First-principles data

Ti5GeSi2 [I4/mcm] by r2SCAN meta-GGA => shear modulus 90 GPa, E 223 GPa
Fe7Al12 intermetallic [P-1], (1-11) surface by DFT (PBEsol) => surface formation energy 2.1 J/m2
PtVO4 [Cmmm] by r2SCAN meta-GGA => E_form -1.6 eV per atom
GdRhZn4 intermetallic [P-6m2] by r2SCAN+rVV10 => magnetization M 1.3 μ_B/atom
SrCa(CO3)2 [Pmc2_1] by r2SCAN meta-GGA => V/N 12 A^3/atom; vs measured: volume 12.24 Å³/atom (diffraction)
Zr4CuGa intermetallic [I422] by r2SCAN meta-GGA => bulk modulus B_0 113 GPa
TiV2 intermetallic [P-3m1] by r2SCAN meta-GGA => shear modulus 46 GPa, E 123 GPa
scandium nickel hydride ScNiH3 [Cmcm] by r2SCAN meta-GGA => V/N 8 A^3/atom